Simulation summary

## Mn3ZnC (space group Pm-3m), spins ferromagnetic
PBEsol results
density of states within about 0.4 eV of the Fermi energy: 0.820 states/eV per atom
spin polarization near the Fermi level: -26.37 %
maximum atom-resolved spin moment: 1.918 Bohr magnetons
experiment: Mn3ZnC (Pm-3m): ordered moment = 1.3 μB (powder, for Mn, 295 K, neutron diffraction)

## PtMo2TiS8 (space group P3m1, #156), +2% isotropic strain within the (0001) plane
PBE+D3(BJ) results
density of states within about 0.4 eV of the Fermi energy: 0.324 states/eV per atom
ΔE vs. the undeformed cell: 8.389 meV per atom
average in-plane stress (tensile positive): 3.795 GPa

## ReV3S8 (space group Pmm2, #25)
PBE+D3(BJ) results
density of states within about 0.4 eV of the Fermi energy: 0.316 states/eV per atom
spin polarization near the Fermi level: -16.15 %
maximum atom-resolved spin moment: 0.566 Bohr magnetons

## NbTi2N3 (space group Pmmm, #47)
rSCAN results
density of states within about 0.4 eV of the Fermi energy: 0.430 states/eV per atom

## Mo4Se3Te5 (space group Pm)
rVV10 results
remark: doubtful: the average over energy may be far from the value at the Fermi level itself, and can even change the other way
density of states within about 0.4 eV of the Fermi energy: 0.367 states/eV per atom

## Cr3P (space group I-42m)
PBE results
density of states within about 0.4 eV of the Fermi energy: 1.051 states/eV per atom

## Nb5TaC6 (space group P-6, #174), +2% isotropic strain within the (0001) plane
r²SCAN results
density of states within about 0.4 eV of the Fermi energy: 0.490 states/eV per atom
ΔE vs. the undeformed cell: 10.43 meV per atom
average in-plane stress (tensile positive): 7.045 GPa

## Hf2NbTiO8 (space group P-42m), -0.75% biaxial strain in the (001) plane
LDA results
remark: doubtful
density of states within about 0.4 eV of the Fermi energy: 0.372 states/eV per atom